BaSrSc4O8 [P-31m, no. 162] by WC -> mean electron effective mass 0.45 electron masses
Cu7Al [Fm-3m, no. 225] by r2SCAN -> density of states within about 0.2 eV of the Fermi level 0.237 states/eV per atom
Cs2NiIClBr2 [Pm, no. 6] by PET-OMat-S (machine-learned potential) -> bulk modulus 8 GPa
BeHgPbSe4 [I-4, no. 82] by r2SCAN -> formation energy -0.39 eV per atom
LiCa2RuO6 [I4/m, no. 87], [110] axis strained by +1.6%, remaining dimensions unchanged by PBEsol -> net magnetic moment 0.07 μB per atom
chalcopyrite ZnSiAs2 [I-42d] by N12 -> mean electron effective mass 0.07 electron masses
C6H6N2O2Te [P-1, no. 2], under an applied pressure of 1.5 GPa by rVV10 -> lowest optical phonon at the zone centre (negative if imaginary) 40.39 cm⁻¹
TaRu2Al5 [I4/mmm] by r2SCAN -> computed band gap 0.00 eV
InGa2NAsP [Cm, no. 8] by PBEsol -> volume 19.3 Å³ per atom
SrIn [R-3m, no. 166], starting from the R-3m structure by MS1 -> density of states within about 0.2 eV of the Fermi level 0.290 states/eV per atom, mean Fermi velocity 3.279 10⁵ m/s
ilmenite NiTiO3 [R-3], +2% uniaxial strain along [0001], other dimensions held by HSE06 -> largest spin moment on one atom 1.727 μB, energy relative to the unstrained cell 3.456 meV/atom, uniaxial stress, positive in tension 5.699 GPa [experiment: unstrained NiTiO3 (R-3): ordered moment 2.25 μB (for Ni)]
IrSnTe4 [P2/m, no. 10] by MS0 -> density of states within about 0.2 eV of the Fermi level 0.339 states/eV per atom
ZnInAsSe [R3m], +1.5% biaxial strain in the (0001) plane by SevenNet-0 (machine-learned potential) -> energy relative to the unstrained cell 3.149 meV/atom, mean in-plane stress, positive in tension 1.207 GPa
BaSrGa6AlIn [Imm2, no. 44] by r2SCAN (remark: doubtful) -> density of states within about 0.4 eV of the Fermi level 0.291 states/eV per atom
MgFePd6 [I4mm] by PET-OMat-S (machine-learned potential) -> lowest optical phonon at the zone centre (negative if imaginary) 94.78 cm⁻¹
Sn8S4SeTe3 [C2/m, no. 12], under uniaxial strain of -2% in the [001] direction by MACE-MPA-0 (machine-learned potential) -> volume 28.1 Å³ per atom